formula	symmetry	theory	volume [Å³/atom]	observed
Mg2NiIn8	P4/mmm	r2SCAN	22.8	-
LiMgRhF6	P42nm	r2SCAN	10.9	-
KScCr2O8	No. 164	r2SCAN	16.1	-
ThPuS2	No. 166	r2SCAN	22.9	-
Na3PaNp3S8	No. 166	r2SCAN	25.8	-
MoCr2PtN	No. 123	r2SCAN	12.6	-
Li7N2At	No. 160	r2SCAN	14.1	-
GaNb3(PO4)6	No. 146	r2SCAN	14.0	-
Sc6Co5Ir	No. 65	r2SCAN	15.7	-
Sr4SeBr6	P42/nmc	r2SCAN+rVV10	34.6	-
AgPt(PO4)2	No. 2	r2SCAN	13.1	-
Mg4Co	No. 72	r2SCAN	19.5	-
CoRuP2	P21/m	r2SCAN	12.5	-
CaCu3Al2	No. 65	r2SCAN	16.1	-
AuCr2S4	Fd-3m	r2SCAN	18.4	-
C18H14BrN3O2	No. 2	r2SCAN+rVV10	9.8	-
Y2NiZnSi2	No. 25	r2SCAN	18.9	-
C5H8N2	No. 14	r2SCAN+rVV10	8.6	volume 9.14 Å³/atom (200 K, diffraction)
CuInGa3	No. 11	r2SCAN	17.8	-
Cs3In3(PO4)4	No. 15	r2SCAN	16.0	volume 15.79 Å³/atom (293 K, diffraction)
Cs3NbPoS3	No. 160	r2SCAN+rVV10	39.6	-
Hg3Ga2I2	No. 10	r2SCAN+rVV10	31.6	-
CsPt4O8	No. 166	r2SCAN	18.6	-
Li3Tl2Br5	No. 12	r2SCAN+rVV10	26.9	-